Simulation summary

Calculations on a 2D sheet of MoReSe$_4$ [Cm] (1L) with r2SCAN+rVV10 yield a density of states within about 0.2 eV of the Fermi energy of 0.407 states/eV per atom.
Measurements on YNbO4 (C2/c) find an optical gap of 4.4 eV (at an unstated temperature, from Tauc plots of transmittance, on a single crystal). With GGA-PBEsol, we obtain for the (100) surface of YNbO4 [P21] (5.2 Å film) a calculated bandgap energy of 2.79 eV.
Calculations on CuRu$_3$(111) surface [Pm$\bar{3}$m] (4.3-Å-thick slab) with GGA-PBEsol yield an average nearest-neighbor distance of 2.533 angstrom, a separation of the film's two opposite outermost atomic planes of 2.256 angstrom and a shortest interatomic contact of 2.501 angstrom.
As measured, TiO2 (C2/m) has a band gap of 3.0 eV (TiO2 (B), n-type). With vdW-DF-cx, we obtain for titanium dioxide-B a calculated bandgap energy of 2.79 eV.
Calculations on a neutral Hf vacancy (V$_{Hf}$) in tetragonal hafnium oxide (hafnium-rich, 24 atoms/cell) with PET-OMat-S (machine-learned potential) yield a defect formation energy of 16.28 eV.
Calculations on alpha-magnesium hydride(100) surface (6.7-Å-thick slab) with HSE06 yield a calculated bandgap energy of 4.26 eV.
Calculations on In2AlGa2As5 [P1] with LDA yield a hole eff. mass (directional harmonic avg.) of 0.072 m₀ and a mixing energy relative to In$_2$Ga$_3$As$_5$ and In$_2$Al$_3$As$_5$ in the C2 structure of 1.215 meV/atom.
With r2SCAN+D3(BJ), we obtain for F substituting for O (next to 1 Hf and 1 Zr) in Ba2HfZrO6 [P4/mmm] (8.33% F) (remark: doubtful) a net spin magnetization integrated over the cell of 0.281 μ_B and a max. atomic spin moment m$_s$ of 0.036 μ_B.